Simulation summary

1. ZrLaBa2O6 (C2/m), at 4 GPa: GGA-PBEsol calculated bandgap 0.0 eV
2. GaAl7As8 (P3m1): r²SCAN0 calculated bandgap 3.0 eV
3. AlGa2N2As (Cm), on the lattice of Ga2AlN2P: HISS+SOC (remark: doubtful) calculated bandgap 0.5 eV
4. CuTi (Cmmm): PBEsol+SOC calculated bandgap 0.0 eV
5. In4Ca2SO7 (R3m): DSH+SOC calculated bandgap 3.6 eV
6. TiGeO4 (P-42_1m): HISS calculated bandgap 4.2 eV
7. Pt7Ni2 (P-31m), at 5 GPa: HSE calculated bandgap 0.0 eV
8. LaSrAsS (R3m), +1.8% shear strain between [11-20] and [0001]: r²SCAN calculated bandgap 1.1 eV
9. ZrTiAs (I4/mmm): HSE calculated bandgap 0.0 eV
10. CH4 (I-43m), at 2 GPa: HSE06+D3 calculated bandgap 9.9 eV
11. CdPb6Se7 (I4/mmm), +1% biaxial strain in the (110) plane: ωB97X (remark: doubtful: the k-mesh, or the interpolation on it, may be too coarse) calculated bandgap 7.8 eV
12. 3R-MoSSe, at 4 GPa: GFN1-xTB (tight binding) (remark: doubtful: it relaxed to a cell whose proportions differ from the given one's by over 8%) calculated bandgap 1.2 eV; vs experiment: MoSSe (P3m1): optical gap = 1.68 eV (film, 1 layer, photoluminescence)
13. HgAg2GeSe2Te2 (Fmm2), +3% uniaxial strain along [100], other dimensions held: GGA-PBEsol calculated bandgap 0.0 eV
14. GaAlSc (I4/mmm): r²SCAN+rVV10 calculated bandgap 0.0 eV
15. Ba2SnO4 (Fmmm), on the lattice of Sr2SnO4: rev-vdW-DF2 calculated bandgap 3.4 eV
16. ordered ZrGe0.5Si0.5O4 (C2/m): HSE calculated bandgap 3.0 eV
17. TiTaSi2As2 (P4mm): HISS calculated bandgap 0.0 eV
18. weberite-type La3TaO7 (Cmcm), -2% uniaxial strain along [010]: r²SCAN+SOC calculated bandgap 3.9 eV; vs experiment: unstrained La3TaO7 (orthorhombic weberite, Cmcm): band gap = 4.6 eV
19. ScLaP2 (R-3m): HSE calculated bandgap 0.0 eV
20. GaZnRhIr (F-43m): HSE calculated bandgap 0.0 eV
21. GaNi6Ta (P-6m2): r²SCAN+rVV10 calculated bandgap 0.0 eV
22. HfSnO3 (P2_1/m), on the lattice of PbHfO3: HSE calculated bandgap 2.7 eV
23. Ba2Sc2P2N (I4/mmm): HISS calculated bandgap 0.0 eV
24. Sn5Si7 (P3m1): HSE (remark: doubtful: the k-points may have missed a band edge, or a crossing of bands) calculated bandgap 0.2 eV